First-principles data

Ba2Ta2O7 (space group Fd-3m) by revTPSS => formation energy from the elements -2.87 eV/atom
AuAgTe4 (space group P2/c, monoclinic), (100) in-plane biaxial strain of -4.5% by PET-MAD-S 1.6 (machine-learned potential) => volume per atom 27.6 A^3/atom; vs observed: unstrained AuAgTe4 (P2/c): volume 27.81 Å³/atom (diffraction)